{"formula": "Ge4Se3S", "sg": "Pmn21", "expt.": "GeS0.25Se0.75 (alloy, Pnma): band gap 1.27 eV (nanostructure, diffuse reflectance)", "xc": "r2SCAN", "calculated band gap [eV]": 0.97}